First-principles data

[vdW-DF-C09] ZnCu3O4 (space group Pm-3m): cell volume per atom = 9.3 A^3/atom
[MACE-MPA-0 (machine-learned potential)] KH2PO3S (space group Cm): cell volume per atom = 15.2 A^3/atom; vs experiment: volume 14.40 Å³/atom (293 K, diffraction)
[r2SCAN] Ti4Ni4In2BiSb (space group I-4, tetragonal), -0.5% biaxial strain in the (001) plane: cell volume per atom = 17.3 A^3/atom
[r2SCAN] K2TeO4 (space group I4/mmm): cell volume per atom = 14.9 A^3/atom; vs experiment: K2TeO4 (Pnma): volume 18.52 Å³/atom (diffraction)
[SevenNet-l3i5 (machine-learned potential)] Be6S5O (space group P31m, trigonal): cell volume per atom = 13.2 A^3/atom
[r2SCAN] CPb3 (space group P3m1): cell volume per atom = 27.0 A^3/atom
[BEEF-vdW] intermetallic Ru5Ir (space group P-62m, hexagonal): cell volume per atom = 14.0 A^3/atom
[MS1] intermetallic NbPd4 (space group I4/m, tetragonal): cell volume per atom = 15.0 A^3/atom
[WC] Na2InGaSe4 (sodium indium gallium selenide) (space group I-4, tetragonal), at 1 GPa (remark: doubtful: it relaxed to a cell whose proportions differ from the given one's by over 8%): cell volume per atom = 26.8 A^3/atom
[EAM (force field)] intermetallic AuNi5 (space group Cmmm, orthorhombic): cell volume per atom = 11.8 A^3/atom
[PET-OMat-S (machine-learned potential)] ScO (scandium oxide) (space group P63/mmc, hexagonal): cell volume per atom = 11.3 A^3/atom
[r2SCAN+rVV10] CaTc2O8 (calcium technetium oxide) (space group P-3m1, trigonal): cell volume per atom = 15.3 A^3/atom
[r2SCAN] In5PAs4 (space group I-4m2, tetragonal), -1.2% biaxial strain in the (001) plane: cell volume per atom = 27.6 A^3/atom
[HSE06] CuInSSe (space group I212121), -0.75% uniaxial strain along [001]: cell volume per atom = 23.1 A^3/atom
[HISS] MgPb4Se2Te3 (space group R3m, rhombohedral): cell volume per atom = 40.3 A^3/atom
[rVV10] Hf2TiSe4Te2 (space group P3m1, trigonal): cell volume per atom = 26.6 A^3/atom
[PBEsol] Mg6SSe2Te3 (space group Pm, monoclinic), +1.2% biaxial strain in the (100) plane: cell volume per atom = 29.1 A^3/atom
[r2SCAN] Cu2NiI4 (copper nickel iodide) (space group I-42m, tetragonal): cell volume per atom = 29.9 A^3/atom
[HSE06] Be4SeTe3 (space group P-4m2, tetragonal), at 6 GPa: cell volume per atom = 19.3 A^3/atom
[r2SCAN-L] Sc2SeP (space group P63/mmc): cell volume per atom = 19.6 A^3/atom
[Tersoff (force field)] Ge3Si (space group R3m, rhombohedral), +1% biaxial strain in the (0001) plane: cell volume per atom = 22.3 A^3/atom
[PBEsol] AgIn3As2S2 (space group P-4m2), at 1.5 GPa: cell volume per atom = 25.4 A^3/atom
[PBEsol] Ti3Sn (space group Pm-3n): cell volume per atom = 17.3 A^3/atom
[BEEF-vdW] intermetallic Nb6Cr (space group C2/m, monoclinic), +1% uniaxial strain along [100]: cell volume per atom = 17.3 A^3/atom